crystal  space group  case  functional  remark  result  experiment
PtAl4  I4/m  (110) surface, 13.1 Å film  DFT-PBEsol  -  mean nearest-neighbour distance 2.576 angstrom; height difference between the highest and lowest nuclei in the film 12.53 angstrom; smallest interatomic separation 2.533 angstrom  -
RuCoAl2  P4/mmm  -  DFT-PBEsol  -  average volume per atom 12.3 Å3/atom  -
fluorite-type cobalt disilicide  -  V_{Co}^{0} defect, 24-atom simulation cell, Co-rich chemical potentials  DFT-PBE  -  formation enthalpy 2.53 eV  -
CaCu5-type lanthanum pentanickel  P6/mmm  -  optB86b-vdW  -  average volume per atom 14.0 Å3/atom  volume 14.42 Å³/atom (diffraction)
YNbO4  P2/c  (001) surface, 8.0 Å film  HSE06@PBE  -  VBM depth below vacuum 8.40 eV  -
L21 FeCo2Ge (110)  -  slab thickness = 8.0 Å  DFT-PBE  -  mean density of states in a window of roughly ±0.2 eV centred on EF 0.521 states/eV per atom; spin polarization around the Fermi energy -17.87 %; highest spin magnetic moment among all atomic sites 3.019 Bohr magnetons  -
SnMoS4  Pmmn  -  PBE+D3(BJ)  -  mean density of states in a window of roughly ±0.4 eV centred on EF 0.368 states/eV per atom  -
Ba2Pb2ZrNb3O12  I4mm  -  RPBE  -  mean density of states in a window of roughly ±0.4 eV centred on EF 0.276 states/eV per atom  -
M'-type yttrium tantalate  -  Ti_{Ta} defect, site fraction 1/4  DFT-PBE  -  total magnetization of the cell 0.993 Bohr magnetons; highest spin magnetic moment among all atomic sites 0.131 Bohr magnetons  -
GeSc2Se3S  Imm2  -  DFT-PBE  -  calculated energy band gap 0.49 eV  -
ordered W0.5Mo0.5Te2  Pmn21  two-dimensional (2D) nanosheet, thickness of 4 layers  PBE+D3(BJ)  -  mean nearest-neighbour distance 2.741 angstrom; out-of-plane distance between the outermost atoms 24.52 angstrom; mean spacing of neighbouring layers 6.791 angstrom  -
Ga2NAs  P3m1  -  DFT-PBEsol  -  formation energy -0.11 eV per atom  -
TaSnSe2S2  Pm  sheet, 2 layers  PBE+D3(BJ)  -  mean nearest-neighbour distance 2.533 angstrom; out-of-plane distance between the outermost atoms 8.867 angstrom; mean spacing of neighbouring layers 5.855 angstrom  -
ordered Hf0.5Ti0.5O2  P2/c  -  DFT-PBE  -  average volume per atom 13.0 Å3/atom  -
Ba2ScCAs  P-6m2  (11-20) surface, 6.3 Å film  AM05  doubtful: it includes the strain energy of another functional's geometry  surface formation energy 0.44 J/m²  -
tantalum  Im-3m  -  DFT-PBEsol  -  mean density of states in a window of roughly ±0.2 eV centred on EF 1.356 states/eV per atom; mean carrier speed at the Fermi energy 5.880 10⁵ m/s  -
GeSi2 (11-20)  P-3m1  H-passivated thin film, t = 7.8 Å  SCAN  -  VBM depth below vacuum 4.85 eV  -
ordered Mg0.2Zn0.8O  R3m  -  MACE-MPA-0+D3(BJ) (machine-learned potential)  -  bulk modulus B 136 GPa  -
rhombohedral Sb2Se3  R-3m  neutral Se vacancy (3-fold site), 35-atom cell, Se-rich  PET-OMAD-S+D3(BJ) (machine-learned potential)  -  formation enthalpy 1.51 eV  -
beta-germanium nitride  -  -  PBE0@PBE  -  calculated energy band gap 3.88 eV  -
trigonal selenium  -  I_{Se} defect, site fraction 1/27  PBE+D3(BJ)  doubtful: it relaxed to a cell whose proportions differ from the given one's by over 8%  substitution energy 0.65 eV  -
CsKH2F4  I422  -  GW (G0W0@PBEsol)  -  calculated energy band gap 10.31 eV  -
diamond cubic Si  Fd-3m  (110) surface, 15.5 Å film, hydrogen-capped  MACE-MPA-0 (machine-learned potential)  -  excess energy per unit surface area vs. the bulk and free H2 molecules 0.021 J/m²  -
SrPbNb2O6  P4/mmm  -  DFT-PBE  -  mean density of states in a window of roughly ±0.4 eV centred on EF 0.330 states/eV per atom  -
4H-silicon carbide (10-10)  P63mc  H-passivated thin film, t = 8.0 Å  PBE+D3  -  EA 2.29 eV  -
AlGa7Te2Se2S4  -  two-dimensional (2D) nanosheet  MACE-MPA-0 (machine-learned potential)  -  formation energy -0.58 eV per atom  -
cubic cesium zirconium iodide (111)  -  slab thickness = 13.3 Å  WC  -  VBM depth below vacuum 5.55 eV  -
AlB2P2As (11-20)  P3m1  slab thickness = 10.0 Å  DFT-r2SCAN  -  mean density of states in a window of roughly ±0.2 eV centred on EF 0.105 states/eV per atom  -
Ti2GaSi (010)  Pmc21  slab thickness = 15.3 Å  DFT-PBE  -  surface formation energy 2.10 J/m²  -
α-germanium (111)  -  H-passivated thin film, t = 16.4 Å  DFT-PBEsol  -  calculated energy band gap 0.27 eV  -
beta-molybdenum disilicide (0001)  -  slab thickness = 6.6 Å  DFT-PBE  -  surface formation energy 2.04 J/m²  -
GeSi3C3Sn  P3m1  V_{C}^{0} defect (next to 3 Si and 1 Sn), 32-atom supercell, elemental reference states  SevenNet-l3i5 (machine-learned potential)  -  formation enthalpy 1.32 eV  -